BaLuP2O8 (space group P-3m1) by PET-OMat-S (machine-learned potential) -> volume 16.1 Å³ per atom
Y3Ca3As2PS3 (space group Cm) by TM -> calculated band gap 0.50 eV
Zr5RuN5 (space group C2/m), ε_[100] = +1.5%, uniaxial by PBEsol -> volume 12.5 Å³ per atom
Sn3CuAu3 (space group R-3) by PBEsol -> formation energy -0.07 eV per atom
wurtzite CdSe (space group P63mc), -1.2% uniaxial strain along [1-100] by mBJ -> mean electron effective mass 0.17 electron masses [observed: unstrained CdSe (P63mc): electron mass 0.13 m_e (at Γ)]
Pb4Ir3 (space group R-3m) by MACE-MPA-0 (machine-learned potential) -> lowest optical phonon at the zone centre (negative if imaginary) 56.10 cm⁻¹
MgTaRu2 (space group Fm-3m) by r²SCAN -> formation energy -0.39 eV per atom
Cd4Au (space group I4/m) by BEEF-vdW -> volume 22.2 Å³ per atom
Bi2Ba5OTe (space group P4/mmm) by PBEsol -> volume 37.9 Å³ per atom
PbCsSiO3F (space group P-6m2) by HSE06 -> calculated band gap 4.65 eV
OsLaSbO6 (space group P312) by PBE0 -> net magnetic moment 0.22 μB per atom
Li2HPS4 (space group P1), ε_[100] = -1%, uniaxial by TASK -> calculated smallest direct gap 3.749 eV
Cr6C5 (space group C2/m) by r²SCAN -> bulk modulus 220 GPa
In2Se5 (space group Cc), -3% strain along [100], no Poisson relaxation by r²SCANh -> calculated band gap 2.03 eV
C8H6N2S6 (space group P21/c), P = 1 GPa by HSE06+D3(BJ) -> volume 12.4 Å³ per atom [observed: C8H6N2S6 (P21/c) at ambient pressure: volume 13.60 Å³/atom (150 K, diffraction)]
Ca2MgCu2 (space group Immm) by HSE06 (remark: without LO-TO splitting) -> highest zone-center phonon frequency 210 cm⁻¹